Calculated properties

Calculations on orthorhombic SnV₂Ge [Pmmm] (at 12 GPa) with PET-OMat-S (machine-learned potential) yield an atomic volume of 15.1 Å³ per atom.
With SevenNet-0 (machine-learned potential), we obtain for zinc-blende GaAs (+2% (001) biaxial strain) an atomic volume of 24.2 Å³ per atom. Experiment gives unstrained GaAs (F-43m) a volume of 22.59 Å³/atom (diffraction).
With EAM (force field), we obtain for orthorhombic WTi [Cmmm] an atomic volume of 16.8 Å³ per atom.
Calculations on rhombohedral SnSi₇ [R3] (-1.5% (112̄0) biaxial strain) with GFN1-xTB (tight binding) yield an atomic volume of 20.1 Å³ per atom.
With PBE+D3(BJ), we obtain for cubic LaSi₂ [P4₁32] an atomic volume of 21.4 Å³ per atom.
With PBE+U, we obtain for HfTiO4 [I-4m2] (-1% biaxial strain in the (001) plane) an atomic volume of 13.1 Å³ per atom.
Calculations on Hg4Ga4SSe7 [P3m1] (at 2 GPa) with rev-vdW-DF2 yield an atomic volume of 23.9 Å³ per atom.
With SevenNet-l3i5 (machine-learned potential), we obtain for monoclinic InLi₂LaO₄ [C2/m] (at 10 GPa) an atomic volume of 11.6 Å³ per atom.
Calculations on orthorhombic ZrPbO₃ [Amm2] (+1% strain applied along the [010] axis) with PET-OMat-S (machine-learned potential) yield an atomic volume of 15.0 Å³ per atom. Measurements on unstrained ZrPbO3 (Amm2) find a volume of 14.36 Å³/atom (diffraction).
Calculations on monoclinic Bi₄PO₄I [C2/m] with PBEsol yield an atomic volume of 19.3 Å³ per atom.
Calculations on hexagonal InZr₂Si [P6₃/mmc] with r2SCAN yield an atomic volume of 22.4 Å³ per atom.
With optB88-vdW, we obtain for cubic PbHfO3 [Pm-3m] an atomic volume of 14.1 Å³ per atom. When PbHfO3 (Pbam) is measured, the volume is 14.12 Å³/atom (diffraction).
Calculations on hexagonal Sn₂W [P6₄22] with PBE yield an atomic volume of 19.9 Å³ per atom.
With LDA, we obtain for RbBr [Pm-3m] (+1% biaxial strain in the (001) plane) an atomic volume of 31.7 Å³ per atom. In the lab, unstrained RbBr (Fm-3m) shows a volume of 40.65 Å³/atom (diffraction).
With PBE, we obtain for GeO2 [I41/amd] an atomic volume of 11.2 Å³ per atom. Experimentally, GeO2 (P42/mnm) has a volume of 9.20 Å³/atom (diffraction).
Calculations on α-cristobalite SiO2 [P41212] with optB88-vdW yield an atomic volume of 12.6 Å³ per atom. As measured, it has a volume of 14.11 Å³/atom (10 K, diffraction).
With PBE+D3(BJ), we obtain for monoclinic BiSbCl [Cm] an atomic volume of 30.6 Å³ per atom.
With PBEsol, we obtain for tetragonal SnZrSr₂O₆ [I4/m] (-2% (110) biaxial strain) an atomic volume of 13.1 Å³ per atom.
Calculations on monoclinic GeHf₂N₄ [Pm] with PBE yield an atomic volume of 15.4 Å³ per atom.
Calculations on tetragonal Ti₃ZrO₈ [P4̄m2] (-3.6% (110) biaxial strain) with rigid-ion Morse (force field) yield an atomic volume of 11.7 Å³ per atom.
With PET-OMat-S (machine-learned potential), we obtain for rhombohedral CrTiCSi [R3m] (at 6 GPa) an atomic volume of 11.5 Å³ per atom.
With PBEsol, we obtain for monoclinic Zr₅CN₄ [C2/m] (+1% (001) biaxial strain) an atomic volume of 12.2 Å³ per atom.
With CHGNet 0.3.0 (machine-learned potential), we obtain for monoclinic Ti₂ZrHfO₈ [C2/m] (-1.5% strain applied along the [001] axis) an atomic volume of 11.8 Å³ per atom.
Calculations on 2H-YCuO2 [P63/mmc] (at 12 GPa) with PBE yield an atomic volume of 14.3 Å³ per atom.
With r2SCAN, we obtain for hcp Ag [P63/mmc] an atomic volume of 17.3 Å³ per atom. Measurements on it find a volume of 17.81 Å³/atom (diffraction).
Calculations on PbBr2 [Cmce] (+1% biaxial strain in the (001) plane) with rev-vdW-DF2 yield an atomic volume of 36.5 Å³ per atom. Experiment gives unstrained PbBr2 (Pnma) a volume of 30.32 Å³/atom (diffraction).
With PBE+U, we obtain for rhombohedral AlGa₂Gd [R3̄m] an atomic volume of 19.9 Å³ per atom.
With r2SCAN+rVV10, we obtain for Mg4HfN4 [P-43m] an atomic volume of 12.9 Å³ per atom.
With LDA, we obtain for LiPbH3 [Pm-3m] an atomic volume of 10.0 Å³ per atom.
With EAM (force field), we obtain for tetragonal Cu₃AgCo₄ [I4/mmm] an atomic volume of 12.3 Å³ per atom.
With LAK, we obtain for CsPbF3 [R3c] an atomic volume of 22.2 Å³ per atom. In the lab, it shows a volume of 21.84 Å³/atom (diffraction).
With PET-OMat-S (machine-learned potential), we obtain for tetragonal Fe₂LaP₂ [I4/mmm] an atomic volume of 15.9 Å³ per atom.